First-principles data

* CaCu5-type LaCu5 [No. 191]: revTPSS computed band gap 0.00 eV [experiment: band gap = 0 eV (Haucke compound, a metal, no gap)]
* Ga4TeSe2S [P3m1]: SevenNet-l3i5+D3(BJ) (machine-learned potential) modulus of rigidity (Hill average) 11.09 GPa, Hill-averaged Young's modulus 29.47 GPa, C11 63.29 GPa, C12 28.01 GPa, C13 13.39 GPa, C33 37.47 GPa
* BaCaTi2O6 [Imm2]: rigid-ion Morse (force field) (remark: doubtful) modulus of rigidity (Hill average) 95.34 GPa, Hill-averaged Young's modulus 240.6 GPa, ν (Hill average) 0.262, isotropic aggregate V_P 7.655 km/s, transverse sound velocity v_t of the polycrystalline aggregate 4.348 km/s, Debye temperature from elastic wave velocities 626.0 K
* orthorhombic PdNiGeSi [No. 31]: GGA-PBE longest Si–neighbour distance in the first coordination sphere 2.827 Å
* MoSiC2 [P-4m2], +1% biaxial strain in the (001) plane: AM05 average volume per atom 11.7 Å3/atom
* rhombohedral GST-124 [No. 160]: DFT-LDA average volume per atom 29.8 Å3/atom
* zinc-blende SnGe: DFT-LDA average volume per atom 28.2 Å3/atom
* tetragonal NaLiSe [No. 129]: PET-MAD-S 1.6+D3(BJ) (machine-learned potential) (remark: without LO-TO splitting) maximum zone-center phonon frequency (no LO-TO splitting) 377 1/cm
* hexagonal diamond elemental silicon [No. 194], (10-10) in-plane biaxial strain of +0.5%: DFT-LDA wavenumber of the lowest-lying optical phonon at the Brillouin zone centre (negative if imaginary) 101.4 1/cm
* CuInS2 [R3m]: PET-MAD-S 1.6+D3(BJ) (machine-learned potential) average volume per atom 19.2 Å3/atom [experiment: CuInS2 (I-42d): volume = 21.04 Å³/atom (diffraction)]
* tetragonal TaSi4Ge5 [No. 119]: SevenNet-0 (machine-learned potential) formation energy from the elements 0.20 eV/atom
* rhombohedral Y2Sc4InN7 [No. 160]: GGA-PBE average volume per atom 12.6 Å3/atom
* tetragonal PtZnO2 [No. 129]: rev-vdW-DF2 (remark: doubtful) directional harmonic mean hole mass ⟨1/m_h*⟩⁻¹ 4.331 m₀
* monoclinic Sc2GeSiO7 [No. 8], sheared by +4.5% between the [010] and [001] axes: GGA-PBE (remark: doubtful) directional harmonic mean hole mass ⟨1/m_h*⟩⁻¹ 2.977 m₀
* rhombohedral In2Ga3N5 [No. 160], (0001) in-plane biaxial strain of -2.4%: GFN1-xTB (tight binding) E_strained − E_unstrained 9.156 meV/atom, average in-plane stress (σ_xx + σ_yy)/2 (tensile > 0) -4.394 GPa
* monoclinic TaNbW2C4 [No. 10]: r²SCAN shortest center-to-vertex distance in the W coordination polyhedron 2.189 Å, longest W–neighbour distance in the first coordination sphere 2.201 Å
* orthorhombic W2CrO9 [No. 65]: GGA-PBEsol average volume per atom 14.3 Å3/atom
* GaAlO3 [Cm]: HSE06@PBE computed band gap 5.06 eV [experiment: GaAlO3 (alloy, R-3c): band gap = 6.45 eV (film, XPS energy-loss onset)]
* monoclinic CrMo3O12 [No. 6]: rev-vdW-DF2 electron band mass 1.45 m₀
* orthorhombic Ba2ZrTiO6 [No. 25], pressure: 12 GPa: GGA-PBE computed band gap 2.39 eV [experiment: Ba2ZrTiO6 (alloy, Pm-3m) at ambient pressure: band gap = 3.3 eV (diffuse reflectance)]
* LiLaV2O7 [I-4m2], +2% uniaxial strain along [110]: PBEsol+U electron band mass 0.51 m₀
* trigonal Sc4AlBN6 [No. 156], in the unit cell of Ga4AlBN6: r²SCAN directional harmonic mean hole mass ⟨1/m_h*⟩⁻¹ 1.499 m₀
* rhombohedral Ca2MgZn3O6 [No. 146], (0001) in-plane biaxial strain of -2%: GGA-PBEsol directional harmonic mean hole mass ⟨1/m_h*⟩⁻¹ 1.974 m₀
* tetragonal NaMnVF6 [No. 102]: r²SCAN net magnetic moment μ 0.78 μB per atom
* Cs2SnI6 [Fm-3m]: r²SCAN (remark: without LO-TO splitting) maximum zone-center phonon frequency (no LO-TO splitting) 158 1/cm
* orthorhombic WRuIr2O8 [No. 65], (010) in-plane biaxial strain of +1%: PET-OMat-S (machine-learned potential) average volume per atom 11.3 Å3/atom
* Al3SbAs2 [P3m1]: HSE06@PBE computed band gap 1.16 eV
* tetragonal Sr3HfMn2O9 [No. 99], (001) in-plane biaxial strain of -0.75%: r²SCAN mean density of states in a window of roughly ±0.4 eV centred on E_F 0.276 states/eV per atom, maximum spin magnetic moment on a single atom 2.766 μ_B, E_strained − E_unstrained 1.681 meV/atom, average in-plane stress (σ_xx + σ_yy)/2 (tensile > 0) -2.652 GPa
* hexagonal MoSSe [No. 187]: PBE+D3(BJ) (remark: doubtful) low-frequency dielectric constant 14.1
* Fe3Co2Ni [P4/mmm], -0.5% biaxial strain in the (100) plane: GGA-PBE lattice constant c 8.320 Å, density 8.230 g/cm³, ⟨d_NN⟩ 2.464 Å, shortest center-to-vertex distance in the Ni coordination polyhedron 2.468 Å, longest Ni–neighbour distance in the first coordination sphere 2.909 Å, ε_zz (z normal to the (100) plane) 0.878 %
* monoclinic Na2H2SbI [No. 6]: PBE0@PBE computed minimum direct energy gap 2.246 eV
* YAl5N6 [C2/m]: GGA-PBE directional harmonic mean hole mass ⟨1/m_h*⟩⁻¹ 0.506 m₀